Compound, Symmetry, Case, Method, Remark, Result, expt.
tungsten(IV) sulfide (WS2), No. 194, biaxially strained by -2.4% in the (0001) plane, DFT-LDA, without LO-TO splitting, highest zone-center phonon 454 cm-1, "WS2 (P63/mmc): highest zone-centre phonon = 438 cm⁻¹ (at 300 K, by infrared reflectance, on a pressed pellet)"
B32 LiZn, -, -, SevenNet-l3i5 (machine-learned potential), without LO-TO splitting, highest zone-center phonon 388 cm-1, -
Br2CdCsI, No. 123, -, r²SCAN, -, formation energy -1.47 eV/atom, -
LiIn, Fd-3m, -, GGA-PBEsol, doubtful, density of states within about 0.2 eV of the Fermi level 0.198 states/eV per atom, -
Cd3S2Se, No. 156, at p = 3 GPa, GGA-PBEsol, -, lattice constant a 4.121 Å; lattice constant c 10.11 Å; density 5.365 g/cm³; mean distance to the nearest neighbour 2.506 Å, -
Al2AsP, No. 160, biaxially strained by +1.2% in the (0001) plane, r²SCAN, -, volume 22.1 Å³/atom, -
InGa2AlP4, Pm, -2% uniaxial strain along [001], MACE-MPA-0 (machine-learned potential), -, volume 22.1 Å³/atom, -
Cd2SSe, No. 115, uniaxial strain ∥ [100]: -1%, CHGNet 0.3.0+D3(BJ) (machine-learned potential), without LO-TO splitting, highest zone-center phonon 232 cm-1, -
AuInPtSn, F-43m, -, rev-vdW-DF2, doubtful: it includes the strain energy of another functional's geometry, formation energy -0.07 eV/atom, -
Ni2Rh, No. 164, -, DFT-LDA, -, density of states within about 0.2 eV of the Fermi level 1.901 states/eV per atom; mean Fermi velocity 2.493 10⁵ m/s; spin polarisation near the Fermi level -25.46 %; largest spin moment on one atom 0.581 μB, -
CdO2Pb, No. 99, -, DFT-LDA, -, volume 16.8 Å³/atom, -
SSeSnZn, -, "sheet, uniaxial strain of -1% in the sheet plane, transverse to the shortest primitive vector", HSE, doubtful, ionization potential 5.15 eV, -
Pt3Se4Te2, P3m1, -1% biaxial strain in the (0001) plane, DFT-LDA, -, density of states within about 0.2 eV of the Fermi level 0.349 states/eV per atom, -
Al2LaO6Y, No. 123, biaxially strained by +3% in the (001) plane, HSEsol, -, theoretical band gap 3.97 eV, -
WZ indium monoarsenide, -, -, GGA-PBEsol, -, elastic constant C44 21.28 GPa; Poisson's ratio (Hill average) 0.299; Vickers hardness (empirical estimate) 3.889 GPa; longitudinal speed of sound in a polycrystal 4.014 km/s; transverse speed of sound in a polycrystal 2.149 km/s; elastic Debye temperature 234.6 K, "InAs (F-43m): Poisson's ratio = 0.3, Knoop hardness = 380 kgf/mm² (25 g load, orientation-dependent), longitudinal speed of sound = 4.28 km/s, transverse speed of sound = 2.35 km/s; InAs (cubic, F-43m): Debye temperature = 251 K"
InNaSe2, No. 166, uniaxial strain ∥ [1-100]: -1.2%, GGA-PBEsol, -, mean transverse strain 0.333 %, -
CGe2O6, No. 21, -, GGA-PBEsol, -, formation energy -1.34 eV/atom, -
h-BN, P63/mmc, -3% uniaxial strain along [1-100], GLLB-SC, -, theoretical band gap 6.40 eV, "unstrained BN (hexagonal (α-BN), P63/mmc): band gap = 6.0 eV (approximate)"
TaNb2C3, Immm, +0.5% biaxial strain in the (001) plane, SevenNet-0 (machine-learned potential), -, "energy relative to the unstrained cell 0.826 meV/atom; mean in-plane stress, positive in tension 2.321 GPa", -
Ni5Si8Zr3, No. 25, at p = 2 GPa, DFT-LDA, -, density of states within about 0.4 eV of the Fermi level 0.488 states/eV per atom, -
O5TaV, No. 11, "under biaxial strain of +3.6% in the (001) plane, other dimensions fixed", PBE+D3(BJ), -, mean distance to the nearest neighbour 1.807 Å; shortest distance from O to its first shell of neighbours 1.584 Å; longest distance from O to its first shell of neighbours 2.043 Å, -
La4CdOS6, P63mc, -, GGA-PBE, without LO-TO splitting, highest zone-center phonon 360 cm-1, -
AlInN2, Amm2, -, PBE+D4, doubtful: it includes the strain energy of another functional's geometry, formation energy -0.25 eV/atom, -
MnP-type nickel monosilicide, No. 62, "+2.4% strain along [001], no Poisson relaxation", CHGNet 0.3.0 (machine-learned potential), doubtful: it relaxed to a cell whose proportions differ from the given one's by over 8%, lowest optical phonon at the zone centre (negative if imaginary) 96.57 cm⁻¹, -